Calculated properties

SevenNet-l3i5 (machine-learned potential) gives MoAg8 in I4/mmm an elastic constant C44 of 41.00 GPa, a Poisson's ratio (Hill average) of 0.368, a longitudinal speed of sound in a polycrystal of 3.681 km/s, a transverse speed of sound in a polycrystal of 1.683 km/s and an elastic Debye temperature of 214.7 K.
MACE-MPA-0 (machine-learned potential) gives H$_{4}$SnNI$_{3}$ in R3 an elastic constant C44 of 3.81 GPa, a Poisson's ratio (Hill average) of 0.318, a longitudinal speed of sound in a polycrystal of 2.074 km/s, a transverse speed of sound in a polycrystal of 1.071 km/s and an elastic Debye temperature of 117.0 K.
MACE-MPA-0 (machine-learned potential) gives CoRh4Al5 in P4/m an elastic constant C44 of 118.6 GPa, a Poisson's ratio (Hill average) of 0.277, a longitudinal speed of sound in a polycrystal of 6.695 km/s, a transverse speed of sound in a polycrystal of 3.720 km/s and an elastic Debye temperature of 522.3 K.
MEAM (force field) predicts that FeCoNi$_{2}$ in P4/mmm has an elastic constant C44 of 112.6 GPa, a Poisson's ratio (Hill average) of 0.300, a longitudinal speed of sound in a polycrystal of 6.127 km/s, a transverse speed of sound in a polycrystal of 3.274 km/s and an elastic Debye temperature of 485.7 K.
SevenNet-l3i5 (machine-learned potential) gives MgBePb$_{2}$As$_{4}$ in I$\bar{4}$ an elastic constant C44 of 17.06 GPa, a Poisson's ratio (Hill average) of 0.390, a longitudinal speed of sound in a polycrystal of 3.399 km/s, a transverse speed of sound in a polycrystal of 1.444 km/s and an elastic Debye temperature of 162.1 K.
PET-OMAD-S (machine-learned potential) gives Al$_{6}$PAs$_{4}$Sb in P3m1 an elastic constant C44 of 28.56 GPa, a Poisson's ratio (Hill average) of 0.289, a Vickers hardness (empirical estimate) of 4.917 GPa, a longitudinal speed of sound in a polycrystal of 5.497 km/s, a transverse speed of sound in a polycrystal of 2.993 km/s and an elastic Debye temperature of 347.6 K.
PET-OMat-S (machine-learned potential) gives Li4Ge4AsP3 in R3m an elastic constant C44 of 23.53 GPa, a highest zone-centre vibration of the computed cell of 355.1 cm⁻¹, a Poisson's ratio (Hill average) of 0.179, a longitudinal speed of sound in a polycrystal of 4.642 km/s, a transverse speed of sound in a polycrystal of 2.902 km/s and an elastic Debye temperature of 356.0 K.
PBEsol predicts that In$_{2}$GaPSb$_{2}$ in P$\bar{4}$m2 has an elastic constant C44 of 33.60 GPa, a Poisson's ratio (Hill average) of 0.283, a Vickers hardness (empirical estimate) of 3.989 GPa, a longitudinal speed of sound in a polycrystal of 4.019 km/s, a transverse speed of sound in a polycrystal of 2.210 km/s and an elastic Debye temperature of 237.7 K.
MACE-MPA-0 (machine-learned potential) predicts that SrCuN in P4$_{2}$/mmc has an elastic constant C44 of 27.54 GPa, a Poisson's ratio (Hill average) of 0.297, a longitudinal speed of sound in a polycrystal of 4.925 km/s, a transverse speed of sound in a polycrystal of 2.648 km/s and an elastic Debye temperature of 338.7 K.
SevenNet-l3i5 (machine-learned potential) gives Nb$_{2}$WMo$_{4}$ in R3m an elastic constant C44 of 44.58 GPa, a Poisson's ratio (Hill average) of 0.420, a longitudinal speed of sound in a polycrystal of 5.277 km/s, a transverse speed of sound in a polycrystal of 1.963 km/s and an elastic Debye temperature of 260.4 K.
PET-MAD-S 1.6 (machine-learned potential) predicts that BaZnCuSi in R3m has an elastic constant C44 of 28.06 GPa, a Poisson's ratio (Hill average) of 0.239, a longitudinal speed of sound in a polycrystal of 4.419 km/s, a transverse speed of sound in a polycrystal of 2.587 km/s and an elastic Debye temperature of 304.4 K.
PET-OMat-S+D3(BJ) (machine-learned potential) gives Cs$_{2}$PbCl$_{5}$Br in I4mm an elastic constant C44 of 7.30 GPa, a Poisson's ratio (Hill average) of 0.287, a longitudinal speed of sound in a polycrystal of 2.144 km/s, a transverse speed of sound in a polycrystal of 1.171 km/s and an elastic Debye temperature of 121.0 K.
MACE-MPA-0 (machine-learned potential) predicts that CsPbTlCl6 in P312 has an elastic constant C44 of 4.51 GPa, a Poisson's ratio (Hill average) of 0.307, a longitudinal speed of sound in a polycrystal of 2.166 km/s, a transverse speed of sound in a polycrystal of 1.143 km/s and an elastic Debye temperature of 110.1 K.
PET-MAD-S 1.6 (machine-learned potential) gives PbSn2SSe2 in P-3m1 an elastic constant C44 of 37.23 GPa, a Poisson's ratio (Hill average) of 0.287, a longitudinal speed of sound in a polycrystal of 3.589 km/s, a transverse speed of sound in a polycrystal of 1.962 km/s and an elastic Debye temperature of 216.5 K.
PET-OMAD-S (machine-learned potential) gives SrO in P63/mmc an elastic constant C44 of 35.96 GPa, a Poisson's ratio (Hill average) of 0.264, a longitudinal speed of sound in a polycrystal of 5.403 km/s, a transverse speed of sound in a polycrystal of 3.059 km/s and an elastic Debye temperature of 397.5 K. As measured, SrO (rock salt, Fm-3m) has a Poisson's ratio of 0.212 (single crystal, 300 K, Hill average from single-crystal constants, ultrasonic pulse), a longitudinal speed of sound of 5.674 km/s (single crystal, 300 K, Hill average from single-crystal constants, ultrasonic pulse), a transverse speed of sound of 3.435 km/s (single crystal, 298 K, Hill average from single-crystal constants, ultrasonic pulse) and a Debye temperature of 437.8 K (298 K, from elastic constants, Hill average of single-crystal elastic constants, ultrasonic pulse).
MACE-MPA-0 (machine-learned potential) gives Ti$_{2}$WPd in P4/mmm an elastic constant C44 of 60.41 GPa, a Poisson's ratio (Hill average) of 0.326, a longitudinal speed of sound in a polycrystal of 4.897 km/s, a transverse speed of sound in a polycrystal of 2.488 km/s and an elastic Debye temperature of 330.3 K.
SevenNet-0 (machine-learned potential) gives SrAg$_{3}$Si$_{2}$ in P6/mmm an elastic constant C44 of 12.61 GPa, a Poisson's ratio (Hill average) of 0.397, a longitudinal speed of sound in a polycrystal of 4.016 km/s, a transverse speed of sound in a polycrystal of 1.659 km/s and an elastic Debye temperature of 202.7 K.
PET-MAD-S 1.6 (machine-learned potential) predicts that NaAlS$_{2}$ in R3m has an elastic constant C44 of 21.55 GPa, a Poisson's ratio (Hill average) of 0.259, a longitudinal speed of sound in a polycrystal of 6.502 km/s, a transverse speed of sound in a polycrystal of 3.709 km/s and an elastic Debye temperature of 466.8 K.
PBEsol predicts that Sn3Si5 in P-43m has an elastic constant C44 of 51.61 GPa, a Poisson's ratio (Hill average) of 0.246, a Vickers hardness (empirical estimate) of 6.309 GPa, a longitudinal speed of sound in a polycrystal of 5.486 km/s, a transverse speed of sound in a polycrystal of 3.185 km/s and an elastic Debye temperature of 359.7 K.
PBEsol gives HgZnSeTe in R3m an elastic constant C44 of 16.00 GPa, a Poisson's ratio (Hill average) of 0.344, a longitudinal speed of sound in a polycrystal of 3.189 km/s, a transverse speed of sound in a polycrystal of 1.554 km/s and an elastic Debye temperature of 170.7 K.
PET-OMat-S (machine-learned potential) gives WRuCo$_{2}$ in I$\bar{4}$m2 an elastic constant C44 of 163.9 GPa, a Poisson's ratio (Hill average) of 0.279, a longitudinal speed of sound in a polycrystal of 5.608 km/s, a transverse speed of sound in a polycrystal of 3.105 km/s and an elastic Debye temperature of 440.9 K.
PBEsol predicts that CaZnPtGe$_{2}$ in I$\bar{4}$m2 (remark: doubtful: the cell is unstable against strain in DFT) has an elastic constant C44 of 6.48 GPa and a Poisson's ratio (Hill average) of 0.412.
PET-OMat-S (machine-learned potential) gives vanadium aluminum carbide in R3m an elastic constant C44 of 129.9 GPa, a Poisson's ratio (Hill average) of 0.204, a longitudinal speed of sound in a polycrystal of 8.286 km/s, a transverse speed of sound in a polycrystal of 5.053 km/s and an elastic Debye temperature of 725.1 K. In the lab, V2AlC (211 MAX phase, P63/mmc) shows a Poisson's ratio of 0.2 and a transverse speed of sound of 4913 m/s, or 4.913 km/s. In the lab, V2AlC (P63/mmc) shows a longitudinal speed of sound of 7.989 km/s (polycrystal, ultrasonic speeds of sound) and a Debye temperature of 658 K (polycrystal, calorimetric, low-temperature heat capacity).
PET-MAD-S 1.6 (machine-learned potential) gives ZnLa$_{2}$N$_{2}$ in I4/mmm an elastic constant C44 of 88.04 GPa, a Poisson's ratio (Hill average) of 0.222, a longitudinal speed of sound in a polycrystal of 5.440 km/s, a transverse speed of sound in a polycrystal of 3.252 km/s and an elastic Debye temperature of 411.0 K.